Computed values

Formula  Space group  System  Functional  Remark  Result  lab value
rhombohedral Zr3HfS6Se2  R-3m, rhombohedral  -  LAK  -  hole mass (harmonic mean over directions) 0.515 m_e  -
tetragonal SnPb4STe4  I4mm, tetragonal  -  r2SCAN+rVV10  -  energy of formation -0.5 eV per atom  -
CuFeS2  I-4  +4.5% uniaxial strain along [001]  GGA-PBEsol  -  calculated band gap 0.0 eV  unstrained CuFeS2 (chalcopyrite, I-42d): band gap 0.53 eV (298 K)
orthorhombic Cu4Pd8Sc3Y  Immm, orthorhombic  +1.5% strain applied along the [001] axis  GGA-PBEsol  -  volume 15 Å³ per atom  -
orthorhombic Ga2Ru3B2  Cmmm, orthorhombic  +2.4% strain applied along the [001] axis  optPBE-vdW  -  density of states within about 0.2 eV of the Fermi level 0.541 states/eV per atom  -
CdAlBr5  Immm  -  SCAN  doubtful: it includes the strain energy of another functional's geometry  energy of formation -1.0 eV per atom  -
cubic RhLuLiSb  F-43m, cubic  -  r²SCAN  -  calculated smallest direct gap 1.060 eV  -
Cs4AuI2Cl  P-1  -  DD-r2SCANH  -  calculated smallest direct gap 5.167 eV  -
orthorhombic Ti4CN3  Cmmm, orthorhombic  +1.6% strain applied along the [010] axis  r²SCAN  -  volume 10 Å³ per atom  -
rhombohedral IrSc3O6  R-3, rhombohedral  +1% biaxial strain in (0001), no Poisson relaxation  r²SCAN  doubtful  mean electron mass 2.54 electron masses  -
trigonal LuBaO6I  P312, trigonal  -  GGA-PBEsol  doubtful  energy of formation -2.1 eV per atom  -
GdNiPb2  P4/nmm  -  PET-OMat-S (machine-learned potential)  -  volume 24 Å³ per atom  -
YAl3B4O12  R32  at 16 GPa  r²SCAN  -  volume 8 Å³ per atom  YAl3B4O12 (R32) at ambient pressure: volume 9.03 Å³/atom (diffraction)
tetragonal AlCo2Ta2P  I-42d, tetragonal  -  SevenNet-0 (machine-learned potential)  -  lowest optical phonon at the zone centre (negative if imaginary) 41.34 cm⁻¹  -
Li8Hg  I4/mmm  -  AM05  without LO-TO splitting  top optical phonon 359 cm⁻¹  -
orthorhombic MoTa2O8  Cmm2, orthorhombic  at a pressure of 10 GPa  optB88-vdW  -  mean electron mass 0.58 electron masses  -
orthorhombic VWSe4  Cmm2, orthorhombic  lattice fixed to that of WMoSe4  r2SCAN+rVV10  -  density of states within about 0.2 eV of the Fermi level 0.488 states/eV per atom  -
BaPd2O4  P21/m  -  GGA-PBEsol  -  volume 14 Å³ per atom  -
tetragonal CuHfSiAs  P4/nmm, tetragonal  -  GGA-PBEsol  -  volume 16 Å³ per atom  -
InGaAs2  P3m1  -  PBEsol0  -  calculated smallest direct gap 1.088 eV  Ga0.5In0.5As (alloy, F-43m): band gap 0.72 eV (polycrystal, 300 K, direct, n = 5e16 to 2.5e18 cm-3, photoconductivity)
Nb3W2Mo2  R-3m  -  r²SCAN  -  lattice constant a 4.539 Å; lattice constant c 19.47 Å; density 12.02 g/cm³; mean distance to the nearest neighbour 2.756 Å  -
tetragonal MoTi2Si2  P4/mbm, tetragonal  -  r²SCAN  -  volume 15 Å³ per atom  -
trigonal Ti4Mg2CN  P-3m1, trigonal  -1% strain applied along the [0001] axis  r²SCAN  -  mean transverse strain 0.092 %  -
monoclinic W8NbMo2  C2/m, monoclinic  at a pressure of 6 GPa  optPBE-vdW  -  volume 16 Å³ per atom  -
trigonal Cd2BaP2  P-3m1, trigonal  biaxial ε∥ = +3%, (11-20) plane  GGA-PBEsol  without LO-TO splitting  top optical phonon 245 cm⁻¹  unstrained Cd2BaP2 (P-3m1): highest zone-centre phonon 262 cm⁻¹ (powder, Raman)
Pd3Pt3Ge8  P2/m  P2/m order with 0% unlike pairs  GGA-PBEsol  -  density of states within about 0.4 eV of the Fermi level 0.352 states/eV per atom; energy relative to the P2/m order with 100% unlike pairs 4.811 meV/atom  -
tetragonal Ga2ZnCo9  P4/mmm, tetragonal  biaxial ε∥ = -4.5%, (001) plane  LDA  -  net moment 1.0 μB per atom  -
monoclinic GaIn5P4Sb2  Cm, monoclinic  biaxial ε∥ = -0.8%, (001) plane  HSE06  -  calculated smallest direct gap 0.472 eV  -
trigonal TaSnTiS6  P3m1, trigonal  lattice fixed to that of TiSnTaSe6  rVV10  -  density of states within about 0.2 eV of the Fermi level 0.477 states/eV per atom  -
HgZn4SSe4  I-4m2  -  evGW0@r2SCAN  -  calculated smallest direct gap 1.817 eV  -
tetragonal Co2CaAs2  I4/mmm, tetragonal  -  LDA  -  net moment 0.2 μB per atom  -
trigonal AgScO2  P3m1, trigonal  -  GGA-PBEsol  -  calculated smallest direct gap 1.883 eV  -